Calculated properties

compound	symmetry	case	experimental value	functional	remark	result
tetragonal ordered Hf0.5Zr0.5N	P4/mmm	at the lattice parameters of HfTiN2	-	PET-OMat-S (machine-learned potential)	-	lowest zone-centre optic mode frequency (negative when imaginary) 183.6 cm^-1
RuNiAl2	Fm-3m	-	-	DFT (r2SCAN)	-	average DOS within approximately ±0.2 eV of the Fermi level 0.376 states/eV per atom; average vF 4.474 10⁵ m/s
WMoN2	P3m1	-	-	PET-OMat-S (machine-learned potential)	-	shear modulus (VRH average) 205.5 GPa; Hill Young's modulus EH 519.7 GPa; elastic stiffness c11 618.3 GPa; elastic stiffness c12 252.1 GPa; elastic stiffness c13 209.7 GPa; elastic stiffness c33 737.4 GPa
tetragonal SnGe2Te3	P4/mmm	external pressure of 2 GPa	-	DFT (r2SCAN)	-	atomic volume 27.6 Å³/atom
tetragonal TiCrC2	P4/mmm	-	-	DFT (LDA)	doubtful; without LO-TO splitting	highest optical phonon frequency at Γ 748 cm^-1
monoclinic Cd2Bi2S4IBr	Cm	biaxially strained by +3.6% in the (001) plane	-	DFT (PBEsol)	-	me* 0.29 mₑ
trigonal InGaAlAs3	P3m1	-	-	DFT (PBEsol)	without LO-TO splitting	highest optical phonon frequency at Γ 359 cm^-1
cubic LiAg2Cd	Fm-3m	-	-	DFT (PBE)	-	elastic stiffness c44 31.73 GPa; Hill-averaged Poisson ratio 0.419
chalcopyrite In0.5Ga0.5P	-	biaxially strained by -3% in the (001) plane	unstrained In0.5Ga0.5P (alloy, F-43m): band gap 1.9 eV (298 K, direct, disordered, lattice-matched to GaAs, spectroscopic ellipsometry)	rev-vdW-DF2	-	theoretical Eg (direct) 1.130 eV
monoclinic CoVSi2	P21	-	-	MACE-MPA-0 (machine-learned potential)	-	E_f -0.47 eV atom⁻¹
HfPd2	I4/mmm	+1.6% biaxial strain in the (001) plane	-	PET-OMAD-S (machine-learned potential)	without LO-TO splitting	highest optical phonon frequency at Γ 189 cm^-1
hexagonal Sn6SiO8	P63mc	biaxially strained by -0.8% in the (0001) plane	unstrained Sn6SiO8 (P63mc): a = 7.374, c = 11.96 Å (diffraction)	DFT (PBEsol)	-	lattice parameter a 7.204 angstrom; lattice parameter c 11.84 angstrom; volumetric mass density 5.419 g/cm3; average nearest-neighbor distance 1.941 angstrom; shortest Sn–neighbor distance in the first coordination shell 2.069 angstrom; maximum first-shell Sn–neighbour separation r_max 2.095 angstrom
cubic ordered Mg0.25Cd0.75O	Pm-3m	-	-	DFT (LDA)	doubtful: it includes the strain energy of another functional's geometry	E_f -1.57 eV atom⁻¹
trigonal TaSi2C3	P3m1	-	-	SevenNet-0 (machine-learned potential)	-	E_f -0.20 eV atom⁻¹
orthorhombic ordered AgCl0.5I0.5	Amm2	-	-	rev-vdW-DF2	-	volumetric mass density 6.514 g/cm3; average nearest-neighbor distance 2.885 angstrom; lattice parameter a 4.059 angstrom; lattice parameter b 3.922 angstrom; lattice parameter c 12.11 angstrom; first-shell ⟨d⟩ at the Ag site 3.050 angstrom
trigonal AuBiSeTe	P3m1	external pressure of 2 GPa	-	MACE-MPA-0 (machine-learned potential)	-	atomic volume 30.6 Å³/atom
orthorhombic MnFe2Co	Pmmm	-	-	DFT (PBE)	doubtful	volumetric mass density 8.406 g/cm3; average nearest-neighbor distance 2.479 angstrom; lattice parameter a 2.499 angstrom; lattice parameter b 3.555 angstrom; lattice parameter c 5.016 angstrom; Co-site bond length averaged over the 12 nearest neighbours 2.499 angstrom
hexagonal ZrC	P63/mmc	initial space group P63/mmc	-	DFT (PBEsol)	-	average DOS within approximately ±0.2 eV of the Fermi level 0.157 states/eV per atom; average vF 6.490 10⁵ m/s; total energy with respect to the NaCl-type structure 159.8 meV/atom
tetragonal RbWP2F	P4/mmm	-	-	DFT (PBE)	-	E_f -0.54 eV atom⁻¹
trigonal ordered AlAs0.5Sb0.5	P3m1	+1% uniaxial strain parallel to [1-100]	-	PBE+D3	-	me* 0.20 mₑ
cubic perovskite CaVO3	-	-	-	vdW-DF	doubtful	highest spin magnetic moment among all atomic sites 0.377 μB
rhombohedral ordered In0.5Ga0.5Bi	R3m	biaxially strained by -1.6% in the (0001) plane	-	DFT (LDA)	-	lattice parameter a 4.491 angstrom; lattice parameter c 22.72 angstrom; volumetric mass density 7.563 g/cm3; average nearest-neighbor distance 2.744 angstrom; shortest In–neighbor distance in the first coordination shell 2.827 angstrom; maximum first-shell In–neighbour separation r_max 2.872 angstrom
CaCoV3O10	P-1	-	-	PBE+U	-	atomic volume 13.1 Å³/atom
tetragonal Th2Ag	I4/mcm	-	volume 28.06 Å³/atom (diffraction)	PET-OMat-S (machine-learned potential)	-	atomic volume 28.3 Å³/atom